DFT results

- ZrNH (space group F-43m): B1WC calculated direct gap E_g,dir 2.871 eV
- scandium telluride (Sc2Te) (space group P4/nmm): AM05 density of electronic states g(E) within roughly 0.2 eV on either side of the Fermi level 0.999 states/eV per atom, shear modulus (VRH average) 34.96 GPa, polycrystalline Young's modulus (Hill) 87.70 GPa, stiffness matrix element C11 101.7 GPa, stiffness matrix element C12 56.17 GPa, stiffness matrix element C13 46.84 GPa
- Al2B3N4Sb (space group Imm2): r²SCAN calculated energy gap 0.00 eV
- thallium(I) astatide (space group Fm-3m): r²SCAN (remark: without LO-TO splitting) highest Γ-point phonon frequency 42 cm^-1
- niobium metal (space group Fddd): HSE average volume per atom 18.2 A^3/atom; vs measured: Nb (Im-3m): volume = 18.07 Å³/atom (diffraction)
- Cd2HgS2Te (space group P3m1): CAM-B3LYP calculated direct gap E_g,dir 2.647 eV
- calcium copper gallium germanide (CaCuGa2Ge) (space group I4mm): r2SCAN-L average volume per atom 18.5 A^3/atom
- InGaSSe (space group Pmn21): HSE calculated energy gap 1.92 eV